First-principles data

Calculations on NaLiNb₂Te₄ (space group P3̄m1) with DFT (r2SCAN) (remark: without LO-TO splitting) yield a highest-frequency Γ mode without LO–TO splitting of 312 cm-1.

With DFT (r2SCAN), we obtain for CoNiCu (space group P3m1) a net magnetic moment μ of 0.84 μB per atom.

Calculations on YNi₂Ga (space group P6₃/mmc) with PET-OMat-S (machine-learned potential) yield a bulk modulus B of 97 GPa.

Calculations on CePdAs₂ (space group P4/nmm) with PET-OMat-S (machine-learned potential) yield a V/N of 20.2 A^3/atom.

Calculations on BaSnZr₂O₆ (space group Amm2) with DFT (PBEsol) yield a calculated band-gap energy of 3.08 eV.

Calculations on Li₂FeO₄ (space group Cmcm) with DFT (PBEsol) (remark: not the ground state) yield a net magnetic moment μ of 0.29 μB per atom.

Calculations on tantalum pentoxide (Ta₂O₅) (space group C2/m) (external pressure of 3 GPa) with DFT (r2SCAN) yield a V/N of 13.3 A^3/atom. Experimentally, Ta2O5 (Pmmm) at ambient pressure has a volume of 12.73 Å³/atom (diffraction).

With DFT (LDA), we obtain for Ag₂HfSO₆ (space group Fm3̄m) (external pressure of 2.5 GPa) a calculated band-gap energy of 1.88 eV.

With HISS, we obtain for ZnCrSi4O10 (space group P4/ncc) a maximum site-projected spin moment of 3.351 μ_B.

With PET-OMat-S (machine-learned potential), we obtain for RuTa₃ (space group P2₁/m) a V/N of 17.1 A^3/atom.

With MS2, we obtain for Ru₂Te (space group P6₃/mmc) a DOS near EF (about ±0.2 eV) of 0.951 states/eV per atom.

With MACE-MPA-0 (machine-learned potential), we obtain for Ni₂AgAl₄ (space group R3̄m) a ΔEf of -0.29 eV per atom.

With DFT (r2SCAN), we obtain for wurtzite gallium phosphide (space group P6₃mc) (strained +1.12% in shear between [11̄00] and [112̄0]) a calculated band-gap energy of 1.67 eV. In the lab, GaP (P63mc) shows a band gap of 2.19 eV (nanostructure, film, 10 K, photoluminescence excitation).

With HSE03, we obtain for face-centered cubic Rn a CBM effective mass of 0.37 m₀.

With TASK, we obtain for Cs₂PdCdBr₆ (space group I4/mmm) a hole effective mass (harmonic mean over directions) of 2.647 m₀ and a median optical transition energy of 7.851 eV.

Calculations on ZrPt7 (space group Fm-3m) (+3% uniaxial strain along [111]) with DFT (r2SCAN) yield a DOS near EF (about ±0.2 eV) of 0.938 states/eV per atom, a strain energy per atom of 10.19 meV atom⁻¹ and a uniaxial stress σ (positive in tension) of 6.837 GPa.